Computed values

PET-OMat-S (machine-learned potential) run on TiHf₂TaO₈ (Pmmm, No. 47) finished: compression modulus = 218 GPa
rigid-ion Morse (force field) run on MgZnO₂ (Pmn2₁, No. 31), -0.8% uniaxial strain along [001] finished: lowest optical phonon frequency at Γ (imaginary shown as negative) = 70.62 1/cm
DFT-PBEsol run on Sn₂SiGeO₈ (Immm, No. 71), -0.75% biaxial strain in the (001) plane finished: a = 5.974 Å, b = 6.319 Å, c lattice constant = 6.504 Å, mass density = 6.305 g/cc, avg. NN distance rNN = 1.852 Å, shortest O–neighbor distance in the first coordination shell = 1.794 Å
PW91 run on ScGa2PO7 (Cm), +1.5% uniaxial strain along [010] (remark: doubtful) finished: mh* (harmonic average over directions) = 3.944 m0
DFT (LDA) run on Ge₉Si (R3m, No. 160), -1.2% biaxial strain in the (0001) plane finished: V/N = 21.5 A^3/atom
DFT-PBEsol run on tin (P4/nmm, No. 129), -1% uniaxial strain along [001] finished: a = 4.214 Å, c lattice constant = 3.072 Å, mass density = 7.225 g/cc, avg. NN distance rNN = 3.056 Å, shortest Sn–neighbor distance in the first coordination shell = 3.056 Å, maximum distance from Sn to its first-shell neighbors = 3.072 Å [measured: unstrained Sn (β, I41/amd): density = 7298.4 kg/m³ (288 K)]
DFT (LDA) run on BC₂N (Pmm2, No. 25), +1.5% uniaxial strain along [010] finished: V/N = 5.8 A^3/atom
PET-MAD-S 1.6 (machine-learned potential) run on La₂AgInSb₄ (P4̄m2, No. 115) finished: elastic stiffness coefficient c11 = 81.30 GPa, elastic stiffness coefficient c12 = 40.85 GPa, elastic stiffness coefficient c13 = 36.91 GPa, elastic stiffness coefficient c33 = 66.92 GPa, elastic stiffness coefficient c44 = -42.92 GPa
DFT-PBEsol run on Zn2SnGeO6 (R3), +0.75% biaxial strain in the (10-10) plane finished: mh* (harmonic average over directions) = 2.569 m0, energy relative to the unstrained structure = 1.074 meV atom⁻¹, mean in-plane stress σ∥ (positive = tensile) = 2.446 GPa
HSE06+D3(BJ) run on ZnHg₃Se₄ (P4̄3m, No. 215) finished: calculated band gap = 0.33 eV
DFT-PBEsol run on magnesium germanium nitride (R3̄m, No. 166), +1% biaxial strain in the (0001) plane finished: a = 2.994 Å, c lattice constant = 14.88 Å, mass density = 5.387 g/cc, avg. NN distance rNN = 2.091 Å, shortest N–neighbor distance in the first coordination shell = 2.052 Å, maximum distance from N to its first-shell neighbors = 2.208 Å [measured: unstrained MgGeN2 (Pna21): density = 4.41 g/cm³ (X-ray density, X-ray powder diffraction)]
DFT-PBE run on Li5TaO5 (C2/m), +0.8% uniaxial strain along [100] (remark: doubtful) finished: average electron effective mass = 0.97 m0
DFT-HSE06 run on SnSi2Ge3 (Imm2), -1.2% biaxial strain in the (001) plane finished: calculated band gap = 0.80 eV
rVV10 run on LiH4CoO4 (P-1) finished: mass density = 3.097 g/cc, avg. NN distance rNN = 1.193 Å, a = 2.862 Å, b = 5.008 Å, c lattice constant = 5.148 Å, mean distance between the lithium site and the 4 closest atoms = 2.061 Å
DFT-r2SCAN run on Sc₂Cd₃SnO₈ (Cm, No. 8), +1% uniaxial strain along [001] finished: maximum distance from O to its first-shell neighbors = 2.377 Å, average transverse strain = -0.362 %
WC run on body-centered cubic vanadium finished: electronic DOS in a window of about ±0.2 eV centered on the Fermi energy = 1.718 states/eV per atom, mean Fermi speed = 4.088 10⁵ m/s, unscreened plasma energy averaged over polarisation directions = 8.453 eV, direction-averaged ρλ = 3.350 10⁻¹⁶ Ω m² [measured: plasma energy = 5.2 eV]
DFT-PBEsol run on FeB-type hafnium monosilicide finished: electronic DOS in a window of about ±0.2 eV centered on the Fermi energy = 0.227 states/eV per atom
PBE0 run on niobium tetrabromide (C2/m, No. 12), +4.5% biaxial strain in the (100) plane finished: calculated band gap = 2.42 eV
MACE-MPA-0 (machine-learned potential) run on PdNiGeSi (Pm, No. 6) finished: compression modulus = 132 GPa
r²SCAN+rVV10 run on SnMoSe₄ (P3m1, No. 156), at 4 GPa (remark: doubtful) finished: electronic DOS in a window of about ±0.2 eV centered on the Fermi energy = 0.209 states/eV per atom
PET-MAD-S 1.6 (machine-learned potential) run on cubic perovskite barium titanate, -1.5% biaxial strain in the (001) plane finished: energy relative to the unstrained structure = 6.280 meV atom⁻¹, mean in-plane stress σ∥ (positive = tensile) = -5.406 GPa
MACE-MPA-0 (machine-learned potential) run on Cs₂InTiH₆ (Fm3̄m, No. 225) finished: compression modulus = 23 GPa
DFT-PBEsol run on TaFeAl₁₀ (P312, No. 149) finished: ΔHf = -0.15 eV/atom
SevenNet-0 (machine-learned potential) run on monoclinic LaTaO4 (P21/c) finished: V/N = 14.0 A^3/atom [measured: volume = 13.63 Å³/atom (diffraction)]